Calculated properties

## LiGaO2 (lithium gallate) (P4/mmm), +0.8% [001] uniaxial strain
DFT-LDA results
unit-cell parameter a: 2.905 Å
unit cell dimension c: 3.800 Å
ρ: 5.626 g/cm^3
mean nearest-neighbor separation: 1.900 Å
shortest Li–neighbor distance in the first coordination shell: 1.900 Å
longest Li bond length in the first coordination shell: 2.054 Å
experiment: unstrained LiGaO2 (orthorhombic, class 2mm, Pna21): density = 4.19 g/cm³

## InB7P8 (Pmm2), at 6 GPa
r2SCAN+D3(BJ) results
unit-cell parameter a: 3.227 Å
cell parameter along the b axis: 6.421 Å
unit cell dimension c: 11.58 Å
ρ: 3.034 g/cm^3
mean nearest-neighbor separation: 1.859 Å
shortest B–neighbor distance in the first coordination shell: 1.753 Å

## Si5Ge3 (P-43m), +1.2% biaxial strain in the (111) plane
DFT (PBE) results
unit-cell parameter a: 5.602 Å
ρ: 3.384 g/cm^3
mean nearest-neighbor separation: 2.405 Å
shortest Ge–neighbor distance in the first coordination shell: 2.422 Å
longest Ge bond length in the first coordination shell: 2.440 Å
out-of-plane strain ε_⊥ for the (111) orientation: -0.432 %

## Co4Sm4Si5As2 (I4/mmm)
DFT (PBE) results
unit-cell parameter a: 13.75 Å
unit cell dimension c: 5.311 Å

## Zn3CdMg2O6 (Pmmm), +1.6% equibiaxial strain in (001)
r2SCAN meta-GGA results
unit-cell parameter a: 3.103 Å
cell parameter along the b axis: 4.456 Å
unit cell dimension c: 9.109 Å
ρ: 5.974 g/cm^3
mean nearest-neighbor separation: 2.129 Å
shortest O–neighbor distance in the first coordination shell: 2.087 Å

## Ga4P2AsSb (Amm2)
r2SCAN meta-GGA results
unit-cell parameter a: 4.012 Å
cell parameter along the b axis: 8.027 Å
unit cell dimension c: 11.37 Å
ρ: 4.875 g/cm^3
mean nearest-neighbor separation: 2.420 Å
shortest Sb–neighbor distance in the first coordination shell: 2.555 Å

## Mo2BiTlO6 (Pmm2), +3% equibiaxial strain in (100)
r2SCAN+rVV10 results
unit-cell parameter a: 4.038 Å
cell parameter along the b axis: 8.292 Å
unit cell dimension c: 4.026 Å
ρ: 8.640 g/cm^3
mean nearest-neighbor separation: 2.120 Å
shortest O–neighbor distance in the first coordination shell: 1.946 Å

## PbTiCSe (R3m), -0.75% biaxial strain in the (0001) plane
rev-vdW-DF2 results
unit-cell parameter a: 3.770 Å
unit cell dimension c: 23.75 Å
ρ: 5.899 g/cm^3
mean nearest-neighbor separation: 2.159 Å
shortest Ti–neighbor distance in the first coordination shell: 1.851 Å
longest Ti bond length in the first coordination shell: 1.851 Å

## ZrNi3K2F12 (R-3m)
PBE+U results
unit-cell parameter a: 7.332 Å
unit cell dimension c: 19.25 Å

## ordered WS0.25Se1.75 (Pm), +0.5% equibiaxial strain in (001)
PBE+D3(BJ) results
unit-cell parameter a: 5.681 Å
cell parameter along the b axis: 3.280 Å
unit cell dimension c: 12.70 Å
ρ: 9.260 g/cm^3
mean nearest-neighbor separation: 2.506 Å
shortest W–neighbor distance in the first coordination shell: 2.413 Å

## AuCoSi4 (R-3m)
DFT (PBE) results
unit-cell parameter a: 3.910 Å
unit cell dimension c: 20.86 Å
ρ: 6.640 g/cm^3
mean nearest-neighbor separation: 2.357 Å
shortest Co–neighbor distance in the first coordination shell: 2.282 Å
longest Co bond length in the first coordination shell: 2.371 Å

## Nb3Ta2HfC6 (Cm), +3% equibiaxial strain in (100)
DFT (PBEsol) results
unit-cell parameter a: 16.18 Å
cell parameter along the b axis: 3.254 Å
unit cell dimension c: 5.640 Å
ρ: 10.63 g/cm^3
mean nearest-neighbor separation: 2.248 Å
shortest Ta–neighbor distance in the first coordination shell: 2.233 Å

## Th2BiN2 (I4/mmm), at 2 GPa
r2SCAN meta-GGA results
unit-cell parameter a: 4.046 Å
unit cell dimension c: 13.94 Å
ρ: 10.20 g/cm^3
mean nearest-neighbor separation: 2.601 Å
shortest Bi–neighbor distance in the first coordination shell: 3.692 Å
longest Bi bond length in the first coordination shell: 4.046 Å
experiment: Th2BiN2 (I4/mmm) at ambient pressure: a = 4.075, c = 13.62 Å (X-ray diffraction); Th2BiN2 (U2N2Sb type, body-centered tetragonal, I4/mmm) at ambient pressure: density = 10.3 g/cm³ (X-ray density)

## AlB2-type ScB2 (P6/mmm), -1.5% uniaxial strain along [1-100]
DFT (PBEsol) results
unit-cell parameter a: 3.091 Å
unit cell dimension c: 3.489 Å
ρ: 3.799 g/cm^3
mean nearest-neighbor separation: 2.015 Å
shortest B–neighbor distance in the first coordination shell: 1.778 Å
longest B bond length in the first coordination shell: 1.799 Å
experiment: unstrained ScB2 (hexagonal, P6/mmm): a = 3.146, c = 3.518 Å, density = 3.67 g/cm³

## SnGe2Te3 (P-3m1)
DFT (PBEsol) results
unit-cell parameter a: 4.260 Å
unit cell dimension c: 10.47 Å
ρ: 6.528 g/cm^3
mean nearest-neighbor separation: 2.991 Å

## ordered InTe0.5S0.5 (Ima2), +1.2% equibiaxial strain in (001)
DFT (PBEsol) results
unit-cell parameter a: 6.822 Å
cell parameter along the b axis: 8.225 Å
unit cell dimension c: 8.027 Å
ρ: 5.741 g/cm^3
mean nearest-neighbor separation: 2.803 Å
shortest Te–neighbor distance in the first coordination shell: 2.824 Å

## GaScMgO4 (R3m), +1.5% [0001] uniaxial strain
DFT (PBE) results
unit-cell parameter a: 3.316 Å
unit cell dimension c: 25.68 Å
ρ: 4.136 g/cm^3
mean nearest-neighbor separation: 1.994 Å
shortest Mg–neighbor distance in the first coordination shell: 1.983 Å
longest Mg bond length in the first coordination shell: 2.022 Å

## Mg2BaP2 (P-3m1)
DFT (PBE) results
unit-cell parameter a: 4.387 Å
unit cell dimension c: 7.619 Å
ρ: 3.241 g/cm^3
mean nearest-neighbor separation: 2.768 Å
shortest P–neighbor distance in the first coordination shell: 2.635 Å
longest P bond length in the first coordination shell: 2.646 Å
experiment: a = 4.367 Å (powder, Guinier X-ray diffraction)

## Mo3Hf3C2N4 (P-3m1), P = 5 GPa
r2SCAN meta-GGA results
unit-cell parameter a: 3.052 Å
unit cell dimension c: 16.67 Å
ρ: 11.16 g/cm^3
mean nearest-neighbor separation: 2.229 Å
shortest N–neighbor distance in the first coordination shell: 2.215 Å
longest N bond length in the first coordination shell: 2.277 Å

## MoTaV2S8 (P-6m2)
PBE+D3(BJ) results
unit-cell parameter a: 3.190 Å
unit cell dimension c: 23.68 Å
ρ: 5.056 g/cm^3
mean nearest-neighbor separation: 2.393 Å
shortest S–neighbor distance in the first coordination shell: 2.360 Å
longest S bond length in the first coordination shell: 2.445 Å

## Ga4Na9 (Cmcm), -3% equibiaxial strain in (001)
r2SCAN meta-GGA results
unit-cell parameter a: 5.180 Å
cell parameter along the b axis: 8.976 Å
unit cell dimension c: 27.46 Å
ρ: 2.527 g/cm^3
mean nearest-neighbor separation: 2.897 Å
shortest Ga–neighbor distance in the first coordination shell: 2.399 Å

## Pd (Fm-3m), +1% uniaxial strain along [111]
DFT (PBEsol) results
unit-cell parameter a: 3.882 Å
ρ: 12.09 g/cm^3
mean nearest-neighbor separation: 2.733 Å
shortest Pd–neighbor distance in the first coordination shell: 2.733 Å
longest Pd bond length in the first coordination shell: 2.757 Å
avg. transverse strain ε_T: -0.324 %
experiment: unstrained Pd (Fm-3m): a = 3.88 Å; unstrained Pd (cubic, Fm-3m): density = 12.02 g/cm³ (293 K)

## LiSb2 (Cmcm), -0.75% equibiaxial strain in (100)
DFT (PBEsol) results
unit-cell parameter a: 4.106 Å
cell parameter along the b axis: 16.57 Å
unit cell dimension c: 4.142 Å
ρ: 5.902 g/cm^3
mean nearest-neighbor separation: 2.976 Å
shortest Li–neighbor distance in the first coordination shell: 2.918 Å

## Rh21Pd6Ni (P4mm)
DFT (PBE) results
unit-cell parameter a: 3.845 Å
unit cell dimension c: 26.93 Å

## InTe (indium monotelluride) (P6_3/mmc)
r2SCAN meta-GGA results
unit-cell parameter a: 4.302 Å
unit cell dimension c: 7.645 Å
ρ: 6.571 g/cm^3
mean nearest-neighbor separation: 3.134 Å
experiment: InTe (I4/mcm): density = 6.29 g/cm³ (298 K)

## ZnCd4Mg2Se7 (R3m), +3% [0001] uniaxial strain
DFT (PBEsol) results
unit-cell parameter a: 4.191 Å
unit cell dimension c: 74.79 Å
ρ: 4.889 g/cm^3
mean nearest-neighbor separation: 2.580 Å
shortest Zn–neighbor distance in the first coordination shell: 2.464 Å
longest Zn bond length in the first coordination shell: 2.532 Å

## Ti3NbSi2Ge2 (Pmmm), +0.75% [010] uniaxial strain
DFT (PBEsol) results
unit-cell parameter a: 3.604 Å
cell parameter along the b axis: 4.518 Å
unit cell dimension c: 7.501 Å
ρ: 5.954 g/cm^3
mean nearest-neighbor separation: 2.593 Å
shortest Si–neighbor distance in the first coordination shell: 2.599 Å

## Mo3WSeTe7, two-dimensional structure
PBE+D3(BJ) results
unit-cell parameter a: 3.437 Å
cell parameter along the b axis: 6.233 Å
mean nearest-neighbor separation: 2.710 Å
z_max − z_min of the atomic positions: 10.65 Å

## ordered Si0.5Ge0.5O2 (F-43m)
r2SCAN meta-GGA results
remark: doubtful: two programs disagree under PBEsol
unit-cell parameter a: 7.663 Å

## Si3CGe2 (P3m1)
DFT (PBE) results
unit-cell parameter a: 3.681 Å
unit cell dimension c: 9.145 Å
ρ: 3.738 g/cm^3
mean nearest-neighbor separation: 2.165 Å

## VTa3Se10 (Cm), -1% equibiaxial strain in (001)
DFT (PBEsol) results
unit-cell parameter a: 12.17 Å
cell parameter along the b axis: 6.522 Å
unit cell dimension c: 11.02 Å
ρ: 5.881 g/cm^3
mean nearest-neighbor separation: 2.393 Å
shortest Se–neighbor distance in the first coordination shell: 2.312 Å

## β-Gd2B4O9
PBE+U results
unit-cell parameter a: 6.265 Å
cell parameter along the b axis: 6.551 Å
unit cell dimension c: 7.571 Å